According to GGA-PBEsol, the Zr-Ni-Al compound ZrNi6Al [P4/mmm] has a near-Fermi-level density of states (DOS, window half-width ≈ 0.2 eV) of 0.751 states/eV per atom. According to LDA, Mo2 Re1 S1 Se5 [Cm] has a near-Fermi-level density of states (DOS, window half-width ≈ 0.2 eV) of 0.540 states/eV per atom. According to TM, Pd3Si2 [R-3m] (+2.4% biaxial strain in the (0001) plane, other dimensions held) has a near-Fermi-level density of states (DOS, window half-width ≈ 0.2 eV) of 0.481 states/eV per atom, a strain energy Es of 17.13 meV/atom and an avg. in-plane stress (+ = tension) of 7.748 GPa. At the BEEF-vdW level, WRu2Pt [P4/mmm] shows a near-Fermi-level density of states (DOS, window half-width ≈ 0.2 eV) of 0.515 states/eV per atom, a mean Fermi velocity ⟨vF⟩ of 5.160 10⁵ m/s, an unscreened plasma energy averaged over polarisation directions of 5.420 eV, an intraband plasma frequency ωp (E ∥ ab) of 5.587 eV, a c-axis Drude plasma frequency of 5.069 eV and a (ρλ)_avg over directions of 10.92 10⁻¹⁶ Ω m². According to AM05, barium gold antimonide (Ba2AuSb) [P4/mmm] has a near-Fermi-level density of states (DOS, window half-width ≈ 0.2 eV) of 0.336 states/eV per atom and a mean Fermi velocity ⟨vF⟩ of 5.020 10⁵ m/s. According to HSE, the Ti-Mo-Al compound Ti4MoAl3 [P4/mmm] has a near-Fermi-level density of states (DOS, window half-width ≈ 0.2 eV) of 0.415 states/eV per atom. At the vdW-DF-C09 level, the Ti-Rh compound Ti3Rh [Pm-3n] (lattice parameters set to Ti3Au values) shows a near-Fermi-level density of states (DOS, window half-width ≈ 0.2 eV) of 1.536 states/eV per atom. At the HSE level, TiAl3-type Pd3In (uniaxial ε_[110] = +2.25%, ε⊥ = 0) shows a near-Fermi-level density of states (DOS, window half-width ≈ 0.2 eV) of 0.273 states/eV per atom, a mean Fermi velocity ⟨vF⟩ of 9.320 10⁵ m/s, a strain energy Es of 4.942 meV/atom and a uniaxial tensile stress (negative in compression) of 4.211 GPa. According to revTPSS, the Sr-Ca-Pt-Zn compound SrCaPt3Zn [R3m] (pressure: 20 GPa) has a near-Fermi-level density of states (DOS, window half-width ≈ 0.2 eV) of 0.249 states/eV per atom. According to LDA, the Ag-Ga-Sn compound Ag2GaSn [P4/mmm] has a near-Fermi-level density of states (DOS, window half-width ≈ 0.2 eV) of 0.306 states/eV per atom, a mean Fermi velocity ⟨vF⟩ of 12.06 10⁵ m/s, a single-crystal elastic constant C11 of 110.6 GPa, a single-crystal elastic constant C12 of 72.90 GPa, a single-crystal elastic constant C13 of 77.93 GPa and a single-crystal elastic constant C33 of 126.9 GPa. At the GGA-PBEsol level, the Y-Hg-Zn compound Y4Hg3Zn [P4/mmm] (pressure: 8 GPa) shows a near-Fermi-level density of states (DOS, window half-width ≈ 0.2 eV) of 1.057 states/eV per atom. At the r²SCAN level, Al3 B2 P3 Sb2 [R3m] shows a near-Fermi-level density of states (DOS, window half-width ≈ 0.2 eV) of 0.120 states/eV per atom. At the r2SCAN+D3(BJ) level, SrO4 [P2/m] shows a near-Fermi-level density of states (DOS, window half-width ≈ 0.2 eV) of 1.217 states/eV per atom. At the GGA-PBEsol level, europium platinum silver germanide (EuPtAgGe2) [I-4m2] (remark: not the ground state) shows a near-Fermi-level density of states (DOS, window half-width ≈ 0.2 eV) of 1.435 states/eV per atom, a spin polarisation near the Fermi level of 66.14 %, a Voigt–Reuss–Hill shear modulus of 35.75 GPa, a VRH-averaged elastic modulus E of 95.67 GPa, a single-crystal elastic constant C11 of 148.3 GPa and a single-crystal elastic constant C12 of 48.71 GPa. At the HSE06+D3(BJ) level, Pt3 Se4 Te2 [P3m1] (uniaxial [11-20] strain of +1.6%) shows a near-Fermi-level density of states (DOS, window half-width ≈ 0.2 eV) of 0.241 states/eV per atom, a strain energy Es of 2.447 meV/atom and a uniaxial tensile stress (negative in compression) of 2.427 GPa. According to OFR2, the La-Pd-Zn-Pb compound LaPdZnPb2 [I-4m2] has a near-Fermi-level density of states (DOS, window half-width ≈ 0.2 eV) of 0.294 states/eV per atom. According to r²SCAN, hexagonal WC [P-6m2] (-3% biaxial strain parallel to (11-20)) has a near-Fermi-level density of states (DOS, window half-width ≈ 0.2 eV) of 0.135 states/eV per atom, a strain energy Es of 56.57 meV/atom and an avg. in-plane stress (+ = tension) of -30.18 GPa. At the TPSS level, the Sr-Au compound Sr2Au [Cmce] (lattice parameters set to Ba2Au values) shows a near-Fermi-level density of states (DOS, window half-width ≈ 0.2 eV) of 0.783 states/eV per atom. According to HSE, CaNi2AgZn2 [P-3m1] (on the lattice of CaAu2AgZn2) has a near-Fermi-level density of states (DOS, window half-width ≈ 0.2 eV) of 0.384 states/eV per atom. At the r²SCAN level, Co2Al2Si [P-3m1] (-2% uniaxial strain along [0001]) shows a near-Fermi-level density of states (DOS, window half-width ≈ 0.2 eV) of 0.586 states/eV per atom, a strain energy Es of 4.899 meV/atom and a uniaxial tensile stress (negative in compression) of -6.303 GPa. At the r2SCAN+SOC level, barium zinc gallium silicide (BaZnGaSi2) [I-4m2] shows a near-Fermi-level density of states (DOS, window half-width ≈ 0.2 eV) of 0.189 states/eV per atom. According to r2SCAN+SOC, Heusler TiCo2Al (uniaxial [110] strain of -1%) has a near-Fermi-level density of states (DOS, window half-width ≈ 0.2 eV) of 0.297 states/eV per atom, a largest local spin magnetic moment μ_spin of 0.802 μ_B and a largest orbital moment magnitude on any atom of 0.016 μ_B. Measurements on unstrained TiCo2Al (Fm-3m) find an ordered moment of 0.35 μB (for Co). According to SCAN+rVV10, BaAgGaSn2 [I-4m2] has a near-Fermi-level density of states (DOS, window half-width ≈ 0.2 eV) of 0.298 states/eV per atom. At the GGA-PBEsol level, sodium rhodium fluoride (NaRhF6) [R-3] shows a near-Fermi-level density of states (DOS, window half-width ≈ 0.2 eV) of 0.918 states/eV per atom, a spin polarisation near the Fermi level of -100 %, a Voigt–Reuss–Hill shear modulus of 5.78 GPa, a VRH-averaged elastic modulus E of 12.89 GPa, a single-crystal elastic constant C11 of 11.51 GPa and a single-crystal elastic constant C12 of -2.30 GPa. According to LDA, the Sn-In compound SnIn [C2/m] has a near-Fermi-level density of states (DOS, window half-width ≈ 0.2 eV) of 0.473 states/eV per atom and a mean Fermi velocity ⟨vF⟩ of 12.93 10⁵ m/s. At the HSE level, Mo1 Se2 Ta1 Te2 [P3m1] (+0.8% biaxial strain parallel to (0001)) shows a near-Fermi-level density of states (DOS, window half-width ≈ 0.2 eV) of 0.381 states/eV per atom. At the LDA level, tantalum phosphide (TaP) [Pnma] shows a near-Fermi-level density of states (DOS, window half-width ≈ 0.2 eV) of 0.326 states/eV per atom. At the OFR2 level, vanadium indium nitride (V2InN) [P6_3/mmc] (lattice parameters set to Ti2InN values) shows a near-Fermi-level density of states (DOS, window half-width ≈ 0.2 eV) of 0.896 states/eV per atom. According to OFR2, the Mg-Zn-Al compound Mg6ZnAl [Amm2] has a near-Fermi-level density of states (DOS, window half-width ≈ 0.2 eV) of 0.363 states/eV per atom. According to HSE03+SOC, C2 Mo3 P2 Ti1 [P3m1] has a near-Fermi-level density of states (DOS, window half-width ≈ 0.2 eV) of 0.394 states/eV per atom. According to r2SCAN+rVV10, rocksalt TiC [Fm-3m] (uniaxial ε_[001] = +1.5%, ε⊥ = 0) has a near-Fermi-level density of states (DOS, window half-width ≈ 0.2 eV) of 0.129 states/eV per atom, an unscreened plasma energy averaged over polarisation directions of 3.816 eV, an intraband plasma frequency ωp (E ∥ ab) of 3.812 eV, a c-axis Drude plasma frequency of 3.824 eV, a (ρλ)_avg over directions of 23.28 10⁻¹⁶ Ω m² and a basal-plane resistivity scaling figure of merit (ρ0λ) of 23.25 10⁻¹⁶ Ω m². At the LDA level, C3 Nb1 Si3 Sn1 [Pm] shows a near-Fermi-level density of states (DOS, window half-width ≈ 0.2 eV) of 0.348 states/eV per atom.